Simulation summary

formula, space group, expt., method, Vickers hardness (empirical estimate) [GPa], longitudinal speed of sound in a polycrystal [km/s], transverse speed of sound in a polycrystal [km/s], elastic Debye temperature [K]
zinc-blende gallium arsenide, No. 216, "Knoop hardness = 7.5 GPa, longitudinal speed of sound = 5.24 km/s, transverse speed of sound = 3.35 km/s (single crystal, 300 K, piezoelectrically active shear mode), Debye temperature = 344 K (cubic)", r²SCAN, 7.102, 5.107, 2.994, 348.1
zinc-blende GaP, F-43m, "hardness = 940 kgf/mm², or 9.22 GPa (zincblende), longitudinal speed of sound = 6.32 km/s (298 K), transverse speed of sound = 3.75 km/s, Debye temperature = 446 K (300 K)", GFN1-xTB (tight binding), 5.935, 5.710, 3.254, 381.3